{"formula": "Sr4Dy4AgCu2AuTe6Se6", "sg": "Pm", "xc": "DFT-HSE06", "remark": "4f levels left out", "computed direct band gap [eV]": 1.09}
{"formula": "NaMgBi", "sg": "Pbca", "xc": "DFT-r2SCAN", "volume per atom [Å³/atom]": 27.9}
{"formula": "AlTi4N3", "sg": "P63/mmc", "xc": "DFT-PBEsol", "magnetic moment [μB/atom]": 0.00}
{"formula": "α-FeF3", "expt.": "density 3.52 g/cm³ (293 K)", "xc": "r2SCAN+U", "calculated density [g cm⁻³]": 3.66}
{"formula": "RhPTe", "sg": "Pbca", "xc": "DFT-r2SCAN", "magnetic moment [μB/atom]": 0.00}
{"formula": "TiNb2B4", "sg": "Immm", "xc": "phonons alone in r2SCAN, at 300 K", "electron mean free path λ at 300 K (r2SCAN) [nm]": 20.3}
{"formula": "monoclinic Cu2SiS3", "sg": "Cc", "xc": "DFT-r2SCAN", "bulk modulus K [GPa]": 88}
{"formula": "ThSi2", "sg": "P6/mmm", "xc": "DFT-r2SCAN", "plasma frequency anisotropy ωp,mid/ωp,max along the principal axes": 1, "solar absorptivity of a planar surface [%]": 31, "visible light transmittance of a film 10 nm thick [%]": 27, "LSPR quality factor −ε′/ε″ (λ = 633 nm)": 0.84, "optical reflectivity at a wavelength of 633 nm [%]": 66, "reflectance contrast between polarisations at 633 nm [points]": 37}
{"formula": "(0001)-oriented Al2HfTe4 surface", "sg": "P63/mmc", "xc": "r2SCAN+rVV10", "E_surf [J/m^2]": 0.13}
{"formula": "CdIn2SnP4", "sg": "P-42m", "case": "temperature: 300", "xc": "Boltzmann equation in r2SCAN+rVV10", "average lattice thermal conductivity at 300 K (r2SCAN+rVV10) [W/mK]": 25.8, "smallest principal value of the lattice thermal conductivity tensor at 300 K from the Boltzmann transport equation with r²SCAN [W/mK]": 25.18, "ratio of maximum to minimum directional lattice thermal conductivity at 300 K from the Boltzmann transport equation with the r2SCAN functional": 1.07, "average frequency-normalised phonon linewidth at 300 K (Boltzmann transport, r2SCAN) [%]": 0.33, "coherence fraction κC/(κP + κC) at 300 K from r2SCAN BTE calculations [%]": 0.20}
{"formula": "BeGa2S4", "sg": "I-4", "xc": "DFT-HSE06", "computed electronic band gap [eV]": 3.92}
{"formula": "ordered InSe0.25S0.75", "sg": "Pm", "xc": "r2SCAN+rVV10", "magnetic moment [μB/atom]": 0.00}
{"formula": "ilmenite-type NiMnO3", "sg": "R-3", "xc": "r2SCAN+U", "calculated density [g cm⁻³]": 5.67, "ΔE vs. competing phases [meV per atom]": -43}
{"formula": "Cs2HgCd2Te3S", "sg": "C2", "case": "treated as non-magnetic", "xc": "DFT-r2SCAN", "volume per atom [Å³/atom]": 37.6}
{"formula": "perovskite CdSnO3", "xc": "DD-RSH-CAM with spin-orbit coupling", "computed excess of the smallest direct bandgap over the fundamental bandgap at the DD-RSH-CAM level [eV]": 0.00}
{"formula": "Re8RuOs", "sg": "C2", "xc": "DFT-r2SCAN", "G [GPa]": 204, "E-modulus [GPa]": 520}
{"formula": "Cu3Sn", "sg": "P63/mmc", "expt.": "Cu3Sn (Pmmn): shear modulus 41.69 GPa (293 K, from Young's modulus and Poisson's ratio measured in compression); Cu3Sn (ε, orthorhombic, Cmcm): Young's modulus 133.49 GPa", "xc": "DFT-r2SCAN", "G [GPa]": 47, "E-modulus [GPa]": 126}
{"formula": "Ga4TiO8", "sg": "C2/m", "xc": "DFT-r2SCAN", "formation enthalpy [eV/atom]": -2.37}
{"formula": "Na2CdGeO4", "sg": "Pmn21", "xc": "DFT-r2SCAN", "electron band mass [mₑ]": 0.37}
{"formula": "Ti2B2C", "sg": "P63/mmc", "xc": "DFT-PBEsol", "bulk modulus K [GPa]": 262}
{"formula": "Tl4PbBi3", "sg": "Im-3m", "xc": "DFT-r2SCAN", "magnetic moment [μB/atom]": 0.00}
{"formula": "TbAs", "sg": "Fm-3m", "xc": "DFT-r2SCAN", "ρ(300 K) for 8 nm × 8 nm wire from r2SCAN [μΩ cm]": 110.5}
{"formula": "Zn(OH)2·H2O", "sg": "P1", "xc": "DFT-PBEsol", "formation enthalpy [eV/atom]": -1.18}
{"formula": "Hf3SiN", "sg": "Cmcm", "xc": "DFT-r2SCAN", "bulk modulus K [GPa]": 186}